## T′-La2PdO4 in I4/mmm, at 2 GPa
revPBE results
volume per atom: 15.2 Å^3/atom
experiment: La2PdO4 (I4/mmm) at ambient pressure: volume 14.82 Å³/atom (diffraction)

## AlBSb2 in No. 115
r2SCAN meta-GGA results
volume per atom: 23.7 Å^3/atom

## LiSc2Pt in No. 225
DFT (PBEsol) results
volume per atom: 17.4 Å^3/atom

## orthorhombic cesium alanate
DFT (PBE) results
remark: doubtful
volume per atom: 20.0 Å^3/atom

## ZrTi4N5 in I4/m, -1.2% uniaxial strain along [100]
GFN1-xTB (tight binding) results
volume per atom: 9.3 Å^3/atom

## WAl5 in No. 182, under uniaxial strain of -0.8% in the [0001] direction
PET-MAD-S 1.6 (machine-learned potential) results
volume per atom: 15.0 Å^3/atom

## Mg2CdIn2SiO8 in No. 8, -0.8% isotropic strain within the (001) plane
r2SCAN meta-GGA results
volume per atom: 11.9 Å^3/atom

## CdHgSeTe in R3m, at 1 GPa
Stillinger-Weber (force field) results
volume per atom: 30.0 Å^3/atom

## InGaNSb in No. 156, -1% isotropic strain within the (0001) plane
DFT (PBEsol) results
volume per atom: 21.2 Å^3/atom

## molybdenum
EAM (force field) results
volume per atom: 15.6 Å^3/atom
experiment: volume 15.57 Å³/atom (diffraction)

## ZrSi7C8 in No. 160
SevenNet-l3i5 (machine-learned potential) results
volume per atom: 11.2 Å^3/atom

## Fe3PtNi8 in No. 12
MACE-MPA-0 (machine-learned potential) results
volume per atom: 11.7 Å^3/atom

## SrFeCO2 in No. 123, under uniaxial strain of +1.5% in the [001] direction
DFT (PBE) results
volume per atom: 12.1 Å^3/atom

## CsYMn2O6 in No. 187
SevenNet-l3i5 (machine-learned potential) results
volume per atom: 13.7 Å^3/atom

## rocksalt zirconium nitride in No. 225, -3% isotropic strain within the (001) plane
r2SCAN meta-GGA results
volume per atom: 11.5 Å^3/atom
experiment: unstrained ZrN (Fm-3m): volume 11.99 Å³/atom (diffraction)

## Y3AlSi6N8O6 in No. 8
DFT (PBEsol) results
volume per atom: 11.4 Å^3/atom